DFT results

With HSE06 hybrid DFT, we obtain for tetragonal Ba3In2O5Cl2 (space group I4/mmm, tetragonal) a calculated energy band gap of 3.01 eV.

With r2SCAN+rVV10, we obtain for KYS2 (space group R-3m) a mass per unit volume of 3.13 g/cm³, an energy relative to competing phases of -213 meV per atom and a cohesive energy of 5.06 eV/atom.

Calculations on tetragonal LaPdBi (space group P4/nmm, tetragonal) with r2SCAN+rVV10 yield a mass per unit volume of 9.38 g/cm³, an energy relative to competing phases of 112 meV per atom, a cohesive energy of 4.72 eV/atom and an electronic density of states at the Fermi level N(E_F) of 0.17 per eV per atom.

With GGA-PBEsol, we obtain for As/CN/P-terminated Ge(111) (1:1:1 ratio) (remark: counted from the hydrogen-terminated face) a surface stress change of 2.57 N/m.

Calculations on NaCl-type CsH with r2SCANh yield a net magnetic moment μ of 0.00 Bohr magnetons per atom.

With r2SCAN+rVV10, we obtain for rhombohedral BaPb(BO3)2 (space group R-3, rhombohedral) a formation energy of -2.37 eV/atom.

With PET-MAD, we obtain for the (101) surface of Pt5Au (space group P4/mmm) a transition-state energy E_TS for dissociative adsorption of H2O (ML force field for both relaxation and energies) of 0.20 eV, a MLIP molecular adsorption energy of H2O (MLIP-relaxed structures) of -0.61 eV and a co-adsorption energy of neighbouring H2O fragments from a machine-learning interatomic potential at its own optimised geometries of -0.11 eV.

Calculations on a neutral Ti vacancy in TiPt8 (space group I4/mmm) with r2SCAN meta-GGA yield a net magnetic moment of the vacancy supercell relative to the pristine supercell of 0.00 Bohr magnetons.

Calculations on tetragonal Li2PbZnO4 (space group I-42m, tetragonal) with HSE06 hybrid DFT yield a calculated energy band gap of 2.25 eV.

With PET-MAD corrected by r2SCAN+U, by classical dynamics, we obtain for Sr2CoTaO6 (space group Fm-3m) (element: O, temperature: 1200, vacancies: 2) (remark: an upper limit) a log₁₀ of the oxygen self-diffusion coefficient (or its upper limit) from molecular dynamics with a DFT-corrected interatomic potential at 1200 K with 2% of O sites vacant of -7.22 cm²/s and a log₁₀ σ_O (ionic, 1200 K, 2% of O sites vacant, value or upper limit) of -1.75 log₁₀ of S/cm.

Calculations on CuInSe2, doped with 10^18 cm⁻³ Li, grown at 600 °C with anion share 1 and copper share 0.8 with VASP (PBEsol) yield a log10 of the hole concentration in cm⁻³ of 20.88, an acceptor energy level of 0.0386 eV, a log10 of the number of compensating elementary charges per cm³ of 19.88 and a supersaturation of the dopant of -0.675 eV.

With our DFT code (PBEsol), we obtain for Si: silicon with 1 F, 1 Sb and 1 Si added, structure 95624b an energy difference ΔE with respect to the starting configuration of -0.88 eV.

Calculations on tetragonal CaMo2Si2C (space group P4/mmm, tetragonal) with GGA-PBE yield a formation energy of -0.30 eV/atom.

Calculations on LiBa2LuSi2 (space group Pmc21) with r2SCAN+rVV10 yield a net magnetic moment μ of 0.00 Bohr magnetons per atom.

With r2SCAN meta-GGA, we obtain for tetragonal LiSiBO4 (space group I-4, tetragonal) a self-trapped hole (STH) binding energy of 1.11 eV and a hole polaron level above the VBM of 2.72 eV.

With VASP (PBEsol with hybrid band edges), we obtain for WS2, doped with 10^20 cm⁻³ Ta, grown at 900 °C with anion share 0 (remark: in holes, at the solubility limit) a log10 of the maximum achievable doping in cm⁻³ of 19.92.

With GGA-PBE, we obtain for cubic inverse perovskite Ca3SiO a volume per atom of 21.0 A^3/atom. In experiments on Ca3SiO (Pnma), the volume is 20.98 Å³/atom (diffraction).

Calculations on −2.5%-strained GaP with one Hg atom knocked off its site with GGA-PBEsol yield a formation energy of the Frenkel defect of 4.81 eV and a relaxation volume of the pair of -7.93 Å3.

With GGA-PBEsol, we obtain for tetragonal Ba2YTaO6 (space group I4/m, tetragonal) a formation energy of -3.27 eV/atom.

With r2SCAN meta-GGA, we obtain for a (110) slab of maslovite (BiPtTe) an E_surf of 0.59 J/m².

Calculations on the tetragonal LaPt2Ge2(100) surface with r2SCAN meta-GGA yield an E_surf of 1.10 J/m².

With r2SCAN+rVV10, we obtain for orthorhombic MoGeB (space group Cmcm, orthorhombic) a volume per atom of 11.8 A^3/atom.

Calculations on the monoclinic Ce2N2Po(20-1) surface (space group C2/m, monoclinic) with r2SCAN+rVV10 yield an E_surf of 0.79 J/m².

With r2SCAN+rVV10, we obtain for trigonal BaNiTeO6 (space group P312, trigonal) a formation energy of -1.69 eV/atom.

Calculations on MnClF (space group Pmmn) with r2SCAN+rVV10 yield a calculated direct gap E_g^dir of 3.58 eV.

Calculations on CsCl-type RhIn with r2SCAN meta-GGA yield a formation energy of -0.52 eV/atom.

With GGA-PBE, we obtain for L12 Pt3Ga a net magnetic moment μ of 0.00 Bohr magnetons per atom.

Calculations on B3 ZnO with HSE06 hybrid DFT yield a formation energy of -1.53 eV/atom. Experimentally, ZnO (zincite, P63mc) has a formation enthalpy of -350.46 kJ/mol (298 K).

Calculations on cubic Mn4Ni5Sb4 (space group P-43m, cubic) with r2SCAN meta-GGA yield a largest local moment of 3.89 Bohr magnetons, a μ_0M of 0.94 T, a magnitude of the spin polarization at the Fermi level of 6 % and an energy of the lowest non-ferromagnetic order relative to the ferromagnetic state of 109 meV per magnetic atom.

With r2SCAN+rVV10, we obtain for orthorhombic KMgCl3 (space group Pnma, orthorhombic) a self-trapped hole (STH) binding energy of 0.81 eV, a hole polaron level above the VBM of 2.46 eV and a hole polaron migration barrier of 0.21 eV.

Calculations on CaLaCuSi2 (space group Cmcm) with r2SCAN meta-GGA yield a net magnetic moment μ of 0.00 Bohr magnetons per atom.

Calculations on monoclinic K3MoO4(OH) (space group Cc, monoclinic) with r2SCAN meta-GGA yield a net magnetic moment μ of 0.00 Bohr magnetons per atom.